Simulation summary

ordered Ba₀.₅Sr₀.₅HfO₃ (Pmm2), [001] axis strained uniaxially by +3.6%; GGA-PBE; lattice constant a 4.153 Å; lattice constant b 5.846 Å; lattice constant c 6.126 Å; density 7.570 g/cm³; mean distance to the nearest neighbour 2.220 Å; shortest distance from Ba to its first shell of neighbours 2.919 Å
Nd$_{2}$YCo$_{6}$Pb$_{3}$ (P6$_{3}$/mmc); GGA-PBE; lattice constant a 5.570 Å; lattice constant c 16.62 Å
yttrium lutetium aluminum oxide (YLuAl₂O₆) (P3̄m1, no. 164), at 5 gigapascals; GGA-PBEsol; lattice constant a 3.367 Å; lattice constant c 11.29 Å; density 6.197 g/cm³; mean distance to the nearest neighbour 1.910 Å
WNbS$_{2}$Se$_{2}$ (P3m1), ε$_{biax}$ = +1.6% in the (0001) plane; PBE+D3(BJ); lattice constant a 3.340 Å; lattice constant c 12.29 Å; density 6.977 g/cm³; mean distance to the nearest neighbour 2.490 Å; shortest distance from W to its first shell of neighbours 2.438 Å; longest distance from W to its first shell of neighbours 2.557 Å
ordered Cs₀.₅Na₀.₅Cl (R3̄m), (0001) plane strained biaxially by -1.5%; GGA-PBE; lattice constant a 4.377 Å; lattice constant c 22.99 Å; density 2.962 g/cm³; mean distance to the nearest neighbour 3.069 Å; shortest distance from Cl to its first shell of neighbours 2.952 Å; longest distance from Cl to its first shell of neighbours 2.952 Å
MgSnO$_{3}$ (magnesium metastannate) (R32), -2.4% [11-20] uniaxial strain; GGA-PBEsol; lattice constant a 5.262 Å; lattice constant c 14.27 Å; density 5.658 g/cm³; mean distance to the nearest neighbour 2.029 Å; shortest distance from O to its first shell of neighbours 2.015 Å; longest distance from O to its first shell of neighbours 2.235 Å
Cd4Te3Se (P-43m); GGA-PBE; lattice constant a 6.515 Å; density 5.472 g/cm³; mean distance to the nearest neighbour 2.774 Å
wurtzite aluminum antimonide, -0.75% [0001] uniaxial strain; r2SCAN meta-GGA; lattice constant a 4.365 Å; lattice constant c 7.130 Å; density 4.200 g/cm³; mean distance to the nearest neighbour 2.673 Å; shortest distance from Sb to its first shell of neighbours 2.673 Å; longest distance from Sb to its first shell of neighbours 2.674 Å [measured: unstrained AlSb (cubic, F-43m): density = 4.26 g/cm³ (298 K)]
W$_{2}$Mo$_{2}$S$_{3}$Se$_{5}$ (P3m1); PBE+D3(BJ); lattice constant a 3.230 Å; lattice constant c 24.99 Å; density 7.727 g/cm³; mean distance to the nearest neighbour 2.469 Å; shortest distance from W to its first shell of neighbours 2.415 Å; longest distance from W to its first shell of neighbours 2.535 Å
SnSi$_{3}$ (R3m), +1.5% [0001] uniaxial strain; GGA-PBEsol; lattice constant a 4.022 Å; lattice constant c 20.16 Å; density 3.581 g/cm³; mean distance to the nearest neighbour 2.421 Å; shortest distance from Si to its first shell of neighbours 2.359 Å; longest distance from Si to its first shell of neighbours 2.619 Å
Pt6PbSb (P4/mmm), -0.75% uniaxial strain along [110]; GGA-PBE; lattice constant a 4.107 Å; lattice constant c 8.197 Å; density 18.01 g/cm³; mean distance to the nearest neighbour 2.867 Å; shortest distance from Pt to its first shell of neighbours 2.860 Å; longest distance from Pt to its first shell of neighbours 2.943 Å
Y$_{4}$Sc$_{3}$InN$_{8}$ (P2/m), -2% [001] uniaxial strain; GGA-PBEsol; lattice constant a 5.752 Å; lattice constant b 3.338 Å; lattice constant c 10.77 Å; density 5.833 g/cm³; mean distance to the nearest neighbour 2.304 Å; shortest distance from N to its first shell of neighbours 2.266 Å
Au$_{3}$Ag$_{3}$Sn$_{2}$ (Pmm2), at 5 GPa; GGA-PBEsol; lattice constant a 2.978 Å; lattice constant b 9.267 Å; lattice constant c 5.227 Å; density 13.26 g/cm³; mean distance to the nearest neighbour 2.844 Å; shortest distance from Sn to its first shell of neighbours 2.950 Å
CdMg5Te6 (C2), -1% uniaxial strain along [010]; DFT-LDA; lattice constant a 7.223 Å; lattice constant b 4.163 Å; lattice constant c 20.44 Å; density 5.406 g/cm³; mean distance to the nearest neighbour 2.861 Å; shortest distance from Cd to its first shell of neighbours 2.787 Å
Sn$_{2}$Ge$_{2}$SeTe$_{3}$ (Pm); rev-vdW-DF2; lattice constant a 4.566 Å; lattice constant b 4.256 Å; lattice constant c 11.87 Å; density 6.080 g/cm³; mean distance to the nearest neighbour 2.759 Å; β of the conventional cell 90.51 °
C49 titanium disilicide, -1.5% [010] uniaxial strain; GGA-PBEsol; lattice constant a 3.529 Å; lattice constant b 13.15 Å; lattice constant c 3.563 Å; density 4.181 g/cm³; mean distance to the nearest neighbour 2.488 Å; shortest distance from Si to its first shell of neighbours 2.393 Å [measured: TiSi2 (Cmcm): a = 3.55, b = 13.49, c = 3.55 Å (film, X-ray diffraction, on the paper's own axes); unstrained TiSi2 (C49, Cmcm): density = 3.9 g/cm³]